monoclinic SiGe (Cm), [100] axis strained by +3%, remaining dimensions unchanged by PET-OMat-S (machine-learned potential) -> energy relative to the unstrained cell 9.576 meV/atom, uniaxial stress, positive in tension 4.196 GPa
monoclinic W<sub>4</sub>SSe<sub>6</sub>Te (Cm), ε<sub>biax</sub> = -2.25% in the (100) plane by r²SCAN+D3(BJ) -> calculated band gap 1.09 eV
FePtNi (P3m1), -0.5% biaxial strain in the (0001) plane by EAM (force field) -> volume 12.1 Å³ per atom
orthorhombic CaSi<sub>2</sub> (Pnma) by PET-MAD-S 1.6 (machine-learned potential) -> formation energy -0.32 eV per atom; vs measured: CaSi2 (R-3m): formation enthalpy -151.04 kJ/mol
LuYAl2O6 (Imm2) by B3LYP+D3(BJ)-ATM -> calculated band gap 6.58 eV
rutile TiO2 (P42/mnm), -1.5% biaxial strain in the (100) plane by GFN1-xTB (tight binding) -> energy relative to the unstrained cell 3.297 meV/atom, mean in-plane stress, positive in tension -3.775 GPa
hexagonal TiSiC<sub>2</sub> (P6<sub>3</sub>mc) by r²SCAN -> hole mass (harmonic mean over directions) 0.798 m_e
Cd3Mg3S5Se (P3m1) by GGA-PBEsol -> formation energy -0.98 eV per atom
LaPdGa2 (Cmmm), -3% uniaxial strain along [001] by GGA-PBE -> volume 21.5 Å³ per atom
tetragonal NaAlZr<sub>2</sub>O<sub>6</sub> (P4/mmm) by MACE-MPA-0 (machine-learned potential) -> lowest optical phonon at the zone centre (negative if imaginary) -331.2 cm⁻¹
hexagonal InGaSeTe (P-6m2), ε<sub>biax</sub> = -0.5% in the (0001) plane by B3LYP -> calculated smallest direct gap 0.974 eV
tetragonal BaSnO<sub>2</sub>S (P4/mmm), external pressure of 3 GPa by r²SCAN+rVV10 (remark: doubtful) -> density of states within about 0.2 eV of the Fermi level 0.039 states/eV per atom
monoclinic Ge<sub>3</sub>SiO<sub>8</sub> (P2/m), ε<sub>biax</sub> = +0.8% in the (010) plane by PET-OMAD-S (machine-learned potential) -> energy relative to the unstrained cell 1.404 meV/atom, mean in-plane stress, positive in tension 3.009 GPa
ilmenite FeTiO3 (R-3) by PBE+rVV10L -> density of states within about 0.2 eV of the Fermi level 0.441 states/eV per atom, spin polarisation near the Fermi level -100 %, largest spin moment on one atom 3.580 μB; vs measured: ordered moment 4 μB (for Fe, approximate, neutron diffraction)
tetragonal WO<sub>2</sub>F (P4/mmm) by PW91 -> volume 14.8 Å³ per atom
trigonal InAl<sub>2</sub>As<sub>3</sub> (P3m1) by GW (G0W0@PBE) -> calculated smallest direct gap 1.387 eV
D023 ZrAl3 (I4/mmm), at 2 GPa by r²SCAN -> calculated band gap 0.00 eV; vs measured: ZrAl3 (tetragonal, I4/mmm) at ambient pressure: band gap 0 eV (a metal, no gap)
1T-TiSe2 (P-3m1), at 2 GPa by DFT-LDA -> volume 19.1 Å³ per atom; vs measured: TiSe2 (P-3m1) at ambient pressure: volume 21.60 Å³/atom (diffraction)
orthorhombic Ca<sub>2</sub>BiTaO<sub>6</sub> (Pmm2) by TPSS (remark: doubtful: it includes the strain energy of another functional's geometry) -> formation energy -2.42 eV per atom
AlGe2TaO6 (Fm-3m), at 6 GPa by PBE0@PBE -> calculated smallest direct gap 3.783 eV
monoclinic SnWO<sub>5</sub> (Pm), [100] axis strained by +2.4%, remaining dimensions unchanged by SevenNet-0 (machine-learned potential) -> energy relative to the unstrained cell 5.937 meV/atom, uniaxial stress, positive in tension 4.750 GPa
Ba2Hf2As3Br3 (P-6m2) by GGA-PBE -> calculated band gap 0.00 eV
monoclinic ScGaO<sub>3</sub> (Cm), ε<sub>biax</sub> = -1.6% in the (010) plane by r²SCAN -> longest distance from Ga to its first shell of neighbours 2.119 Å, strain normal to the (010) plane 0.905 %
monoclinic GaAlO<sub>3</sub> (Cm), ε<sub>biax</sub> = -0.8% in the (100) plane by GGA-PBEsol -> lattice constant a 12.14 Å, lattice constant b 2.960 Å, lattice constant c 5.692 Å, density 4.836 g/cm³, mean distance to the nearest neighbour 1.824 Å, shortest distance from O to its first shell of neighbours 1.776 Å